Q: What does DFT (PBE) give for an Al_Y center in A-type yttrium oxide (site fraction 1/18)?
A: The cell parameter a is 3.640 Å, the lattice parameter c is 5.976 Å, the average distance from the impurity site to the 7 nearest atoms is 2.395 Å and the change in cell volume per atom is -0.341 %.

Q: What does DFT (PBEsol) give for a Sc_V center in a sheet of V2CO2 (site fraction 1/8)?
A: The cell parameter a is 3.108 Å, the thickness excluding van der Waals radii is 4.354 Å, the average distance from the impurity site to the 4 nearest atoms is 2.072 Å and the per-atom area change ΔA/A0 is 2.937 %.

Task: estimate the DFT (PBE) result for ordered Si0.5Ge0.3Sn0.2 (No. 8).
Answer: cell parameter a 7.086 Å, unit-cell edge length b 4.092 Å and lattice parameter c 16.92 Å

Q: What does DFT (r2SCAN) give for a N_O center in CrReO4 (chromium rhenium oxide) (No. 215) (x_N = 12.5%)?
A: The cell parameter a is 4.347 Å, the average distance from the impurity site to the 2 nearest atoms is 1.825 Å and the change in cell volume per atom is -1.950 %.

Task: estimate the DFT (PBEsol) result for ordered Mg0.5Cd0.25Hg0.25Te (No. 1).
Answer: cell parameter a 4.593 Å, unit-cell edge length b 7.897 Å and lattice parameter c 7.934 Å

Task: estimate the DFT (PBEsol) result for Si substituting for Sb in GeSb2Te4 (R-3m) (1 in 8).
Answer: cell parameter a 4.191 Å, lattice parameter c 39.27 Å, average distance from the impurity site to the 6 nearest atoms 2.891 Å and change in cell volume per atom -1.424 %

Q: What does DFT (PBE) give for K4AgAuSb2 (potassium silver gold antimonide) (No. 12)?
A: The cell parameter a is 8.166 Å, the unit-cell edge length b is 10.61 Å and the lattice parameter c is 6.471 Å.

Q: What does DFT (PBEsol) give for Ta2CrV2N5 (tantalum chromium vanadium nitride) (No. 156)?
A: The cell parameter a is 2.815 Å and the lattice parameter c is 13.51 Å.

Q: What does DFT (LDA) give for monoclinic Nb6C5 (No. 12)?
A: The cell parameter a is 5.424 Å, the unit-cell edge length b is 9.373 Å, the lattice parameter c is 5.414 Å and the β (conventional cell) is 109.6 deg.
When it is measured, a = 5.447, b = 9.435, c = 5.447 Å (diffraction, on the paper's own axes).

Task: estimate the DFT (PBEsol) result for an As_S center in a sheet of TaSSe (site fraction 1/12).
Answer: cell parameter a 3.392 Å, unit-cell edge length b 5.859 Å, thickness excluding van der Waals radii 3.437 Å, average distance from the impurity site to the 3 nearest atoms 2.581 Å and per-atom area change ΔA/A0 0.165 %

Task: estimate the PBE+D3(BJ) result for ordered GaSe0.5S0.5 (No. 164).
Answer: cell parameter a 3.681 Å, lattice parameter c 15.66 Å, crystallographic density Dx 4.527 g/cm^3, ⟨dNN⟩ 2.408 Å and average interlayer distance d 7.831 Å

Task: estimate the DFT (PBEsol) result for vanadium dioxide (No. 62).
Answer: cell parameter a 5.874 Å, unit-cell edge length b 3.796 Å, lattice parameter c 8.389 Å, crystallographic density Dx 2.945 g/cm^3, ⟨dNN⟩ 1.790 Å and shortest interatomic distance d_min 1.755 Å
Experiment gives VO2 (monoclinic, P21/c) a density of 4.65 g/cm³ (X-ray density).